First-principles data

tetragonal Hf3Nb5Ru4 (space group I4/mmm, no. 139), +2% uniaxial strain along [001] by r2SCAN => volume per atom 17.4 Å^3/atom
trigonal CaMg2Sb2 (space group P-3m1, no. 164), +2% biaxial strain in the (0001) plane by PET-OMat-S (machine-learned potential) => volume per atom 29.7 Å^3/atom [measured: unstrained CaMg2Sb2 (P-3m1): volume 28.51 Å³/atom (diffraction)]
CdHg3Te4 (space group P-4m2) by WC => volume per atom 34.6 Å^3/atom
SnSi5Ge4 (space group Imm2) by HSE06 => volume per atom 22.4 Å^3/atom
orthorhombic Cs2LiMn2NaTe4 (space group C222, no. 21) by r2SCAN (remark: not the ground state) => volume per atom 34.5 Å^3/atom
tetragonal Al3Ga2N5 (space group I4/mmm, no. 139), at 6 GPa by r2SCAN => volume per atom 8.5 Å^3/atom
trigonal Ga2Mg2Se3Te2 (space group P-3m1, no. 164) by PET-OMAD-S+D3(BJ) (machine-learned potential) => volume per atom 24.3 Å^3/atom
cubic AlIrRuTi (space group F-43m, no. 216) by PBEsol => volume per atom 13.7 Å^3/atom
rhombohedral Cu3Rh2 (space group R-3m, no. 166) by PBEsol => volume per atom 12.4 Å^3/atom
tetragonal CrTa3 (space group P4/mmm, no. 123) by LDA => volume per atom 15.7 Å^3/atom
tetragonal In2O2Sn5Ti (space group I4/mmm, no. 139) by r2SCAN+D3(BJ) => volume per atom 22.5 Å^3/atom
orthorhombic CoIrLaZr2 (space group Cmcm, no. 63) by HSE06 => volume per atom 21.2 Å^3/atom